First-principles data

1T-NbSe2 was studied in r²SCAN+rVV10, where its atomic volume equals 22.3 A^3/atom. Experimentally, NbSe2 (P-6m2) has a volume of 21.56 Å³/atom (diffraction).

Within rev-vdW-DF2, CBr4 (Cmc2_1) is found to have an atomic volume of 30.7 A^3/atom. Experiment gives CBr4 (C2/c) a volume of 31.88 Å³/atom (diffraction).

LiO2Br (Cmcm) (on the lattice of LiO2Cl) was studied in rev-vdW-DF2, where its bulk elastic modulus equals 44 GPa.

Within PBEsol+DMFT, RuYPO (P4/nmm) is found to have a calculated energy gap of 0.00 eV.

Ti3N2 (R-3c) was studied in MACE-MPA-0 (machine-learned potential), where its atomic volume equals 11.2 A^3/atom.

VMn2Ge (P4/mmm) was studied in AM05, where its total magnetic moment per atom equals 0.23 μB/atom.

Within r2SCAN, GaSr2SiAs (P2_1/m) is found to have a ρ of 3.949 g/cm3, a mean nearest-neighbour (NN) spacing of 2.655 Å, a cell length a of 7.609 Å, a cell parameter along the b axis of 4.242 Å, a lattice parameter c of 9.523 Å and a β (conventional cell) of 107.8 degrees.

Na4TlCl5 (Immm) was studied in vdW-DF-cx, where its atomic volume equals 25.2 A^3/atom.

ZrNi2In5 (I4/mmm) was studied in WC, where its calculated energy gap equals 0.00 eV.

D022 Al3V (I4/mmm) (strained +1.2% in shear between [100] and [001]) was studied in HSEsol, where its calculated energy gap equals 0.00 eV.

SnTi2N (P6_3/mmc) (under biaxial strain of +2% in the (0001) plane) was studied in PET-MAD-S 1.6 (machine-learned potential), where its atomic volume equals 14.8 A^3/atom.

Al6Ga2Fe (P-62m) (up-up-down magnetic order) was studied in r2SCAN, where its density of states within about 0.4 eV of the Fermi energy equals 0.286 states/eV per atom, its spin polarization P close to the Fermi level equals 0.53 % and its maximum spin magnetic moment on a single atom equals 0.893 Bohr magnetons.

Within PBEsol, Bi2Se3 (P2_1/m) is found to have an effective mass of electrons of 0.16 m_0. In the lab, Bi2Se3 (R-3m) shows an electron mass of 0.16 m_e (density-of-states, from transport, extrapolated to band edge).

CaSn2Te3 (P-3m1) was studied in PET-OMat-S (machine-learned potential), where its bulk elastic modulus equals 39 GPa.

Os6BSi2 (P-62m) was studied in AM05 (remark: doubtful: it includes the strain energy of another functional's geometry), where its formation energy from the elements equals 0.00 eV atom⁻¹.

RuTi6TeSe (P-6) was studied in PBEsol, where its density of states within about 0.2 eV of the Fermi energy equals 1.036 states/eV per atom.

Within CHGNet 0.3.0 (machine-learned potential), CrNa3O4 (I-42m) is found to have a polycrystalline shear modulus in the Voigt-Reuss-Hill approximation of 6.97 GPa, a Young's modulus (Voigt–Reuss–Hill average) of 19.64 GPa, a c11 of 74.73 GPa, a c12 of 15.15 GPa, a c13 of 22.10 GPa and a c33 of 58.21 GPa.

ordered CuGa0.5In0.5O2 (P-3m1) was studied in HSE06, where its calculated lowest direct band-gap energy E_dir equals 3.011 eV.

Cu3Rh2Mo3 (R32) was studied in PBEsol, where its density of states within about 0.2 eV of the Fermi energy equals 0.765 states/eV per atom.

Within HSE06, NiCo5Fe2 (I4/mmm) is found to have a total magnetic moment per atom of 2.10 μB/atom.

Within PBEsol, AlGa2NiIr2Ti3 (Amm2) is found to have an atomic volume of 14.4 A^3/atom.

Pb3SeTe2 (I4/mmm) (under 3 GPa) was studied in PET-OMat-S (machine-learned potential), where its atomic volume equals 31.6 A^3/atom.

Within LAK, NiRbF3 (Pm-3m) (keeping the KNiF3 lattice) is found to have a total magnetic moment per atom of 0.00 μB/atom. Experiment gives unstrained NiRbF3 (6H hexagonal perovskite, P63/mmc) a saturation moment per atom of 0.152 μB (4.2 K).

Within r²SCAN+D3(BJ), C7H9NO2Se (P1) (remark: doubtful) is found to have a harmonic mean of the directional hole effective masses of 3.742 m_0.